First-principles data

With HSE06+D3, we obtain for tetragonal C₆H₈FNS₂ [P4₁] a calculated band gap Eg of 4.90 eV.

Experiment gives CdO (Fm-3m) at ambient pressure a band gap of 0.8 eV. With M06-SX, we obtain for CsCl-type cadmium(II) oxide (external pressure of 12 GPa) (remark: doubtful) a calculated band gap Eg of 0.36 eV.

Calculations on monoclinic MoReS₂Te₂ [Cm] (applied [001]–[010] shear of +1.2%) with optB88-vdW yield a calculated band gap Eg of 0.00 eV.

With DFT-HSE06, we obtain for monoclinic AgCu₃ intermetallic [C2/m] ((001) plane strained biaxially by +1.2%) a calculated band gap Eg of 0.00 eV.

Calculations on HfZrTiSe6 [P312] (+1.5% biaxial strain in the (0001) plane) with HSE06+D3 yield a calculated band gap Eg of 0.91 eV.

In the lab, URh2Ge2 (phase not stated) shows a band gap of 0 eV (a metal, no gap). Calculations on orthorhombic uranium rhodium germanide URh₂Ge₂ [Fmmm] with DFT-PBEsol yield a calculated band gap Eg of 0.00 eV.

With DFT-PBEsol, we obtain for orthorhombic gallium aluminum nitride GaAl₄N₅ [Imm2] a calculated band gap Eg of 3.06 eV.

Calculations on orthorhombic Sn₅C₄O [Immm] (+3% biaxial strain in (001), no Poisson relaxation) with DFT-PBEsol yield a calculated band gap Eg of 0.00 eV.

Experimentally, Kr (solid) at ambient pressure has a band gap of 11.6 eV (between occupied and unoccupied single-particle bands). Calculations on cubic krypton [Fm3̄m] (external pressure of 4 GPa) with rVV10 yield a calculated band gap Eg of 7.14 eV.

With HSE06+D3, we obtain for monoclinic C₈H₆Se₂ [P2₁/c] (external pressure of 1 GPa) a calculated band gap Eg of 3.15 eV.

Calculations on trigonal Sn₄Cd₂S₃Te₃ [P3m1] with DFT-HSE06 (remark: doubtful) yield a calculated band gap Eg of 0.42 eV.

As measured, unstrained SnO (P4/nmm) has a band gap of 0.7 eV (indirect, optical absorption). Calculations on alpha-SnO [P4/nmm] (+1.2% uniaxial strain along [110]) with rSCAN yield a calculated band gap Eg of 0.19 eV.

In experiments on unstrained CrSi2 (C40, P6222), the band gap is 0.35 eV (thermal gap, resistivity and Hall effect). With LC-ωPBE, we obtain for hexagonal chromium disilicide ((0001) plane strained biaxially by -0.75%) a calculated band gap Eg of 5.90 eV.

Calculations on tetragonal SrZn₃Ga intermetallic [I4mm] ((110) plane strained biaxially by +1.5%) with DFT (LDA) yield a calculated band gap Eg of 0.00 eV.

Calculations on tetragonal In₂Al₄P₃Sb₃ [P4̄m2] (at the lattice parameters of Ga₂Al₄P₃Sb₃) with LAK yield a calculated band gap Eg of 1.08 eV.

With GW (G0W0 from HSE06), we obtain for TlNbF8 [Amm2] (on the lattice of ScNbF8) a calculated band gap Eg of 5.39 eV.